First-principles data

According to DFT-PBEsol, barium zincate (BaZnO2) [P3121] (remark: without LO-TO splitting) has a highest-frequency Γ mode without LO–TO splitting of 616 cm⁻¹. At the PET-OMAD-S (machine-learned potential) level, AlSc2In [Cmcm] (remark: doubtful: it relaxed to a cell whose proportions differ from the given one's by over 8%; without LO-TO splitting) shows a highest-frequency Γ mode without LO–TO splitting of 303 cm⁻¹. At the PET-OMat-S (machine-learned potential) level, CoB [Pnma] (remark: without LO-TO splitting) shows a highest-frequency Γ mode without LO–TO splitting of 696 cm⁻¹. According to r2SCAN+D3(BJ), hafnium triselenide (HfSe3) [P21/m] (uniaxial [010] strain of -0.75%) has a computed energy band gap of 0.46 eV. In experiments on unstrained HfSe3 (ZrSe3 type, P21/m), the optical gap is 1.02 eV (diffuse reflectance spectroscopy). At the DFT-r2SCAN level, α-PbO2-type germania shows a frequency of the lowest Γ-point optical mode (negative values denote imaginary frequencies) of 199.2 cm⁻¹, a one-third of the trace of the high-frequency dielectric tensor of 4.105 and a mean long-wavelength refractive index of 2.026. Experiment gives GeO2 (P42/mnm) an electronic permittivity of 4.4 (along c). Experiment gives GeO2 (phase not stated) a refractive index of 2.016 (at 589 nm, cation coordination 6, mean if anisotropic). At the DFT-r2SCAN level, BaPdO3 [P63mc] (remark: doubtful) shows a directional harmonic mean hole mass ⟨1/m_h*⟩⁻¹ of 3.207 mₑ. According to DFT-PBEsol, Hf3Ge3N8 [R-3m] (-1.5% biaxial strain in the (11-20) plane) has a frequency of the lowest Γ-point optical mode (negative values denote imaginary frequencies) of 82.42 cm⁻¹, a one-third of the trace of the high-frequency dielectric tensor of 8.598 and a mean long-wavelength refractive index of 2.932. At the DFT-r2SCAN level, cubic ferroferric oxide (uniaxial [001] strain of -1.5%) shows an atomic volume of 10.7 Å³ per atom. In experiments on unstrained Fe3O4 (Fd-3m), the volume is 10.56 Å³/atom (diffraction). According to RS-DDH, BaSiN2 [I-42d] ((110)-plane biaxial strain: +2.4%) has a computed smallest direct gap of 3.978 eV. Experimentally, unstrained BaSiN2 (Cmce) has a band gap of 4.1 eV (powder, diffuse reflectance). At the TASK level, AsFCl2 [Cm] (at 1.5 GPa) shows a computed energy band gap of 4.16 eV. According to DFT-r2SCAN, Rb2AuH5 [I4mm] (+3.6% biaxial strain in the (001) plane) (remark: without LO-TO splitting) has a highest-frequency Γ mode without LO–TO splitting of 2069 cm⁻¹. At the SCAN+rVV10 level, I3F [Cmc21] shows an average electron effective mass of 0.38 mₑ.